Volume: calculated and measured

C3H9B3Cl9N3Si3 (R3c)
- calculated, r²SCAN+rVV10: 16.21 Å³/atom
- experiment: 17.36 Å³/atom (diffraction)

TlPbI3 (Cmcm)
- calculated, r²SCAN0: 42.15 Å³/atom
- calculated, r²SCAN: 42.25 Å³/atom
- calculated, GGA-PBE: 43.6 Å³/atom
- calculated, vdW-DF2: 46.5 Å³/atom
- calculated, PBE0: 42.87 Å³/atom
- calculated, HSE06+D3: 39.38 Å³/atom
- calculated, B3LYP: 46.77 Å³/atom
- calculated, GGA-PBEsol: 39.66 Å³/atom
- experiment: 40.81 Å³/atom (diffraction)

Na2ZnBr4 (Pnma)
- calculated, HSE06: 30.82 Å³/atom
- calculated, r²SCANh: 29.71 Å³/atom
- calculated, r²SCAN+rVV10: 28.67 Å³/atom
- calculated, r²SCAN: 29.46 Å³/atom
- calculated, PET-OMat-S (machine-learned potential): 31.4 Å³/atom
- calculated, GGA-PBEsol: 29.42 Å³/atom
- experiment: 29.81 Å³/atom (diffraction)

HoOs2Si2 (I4/mmm)
- calculated, r²SCAN: 16.52 Å³/atom
- calculated, GGA-PBE: 16.75 Å³/atom
- experiment: 16.45 Å³/atom (diffraction)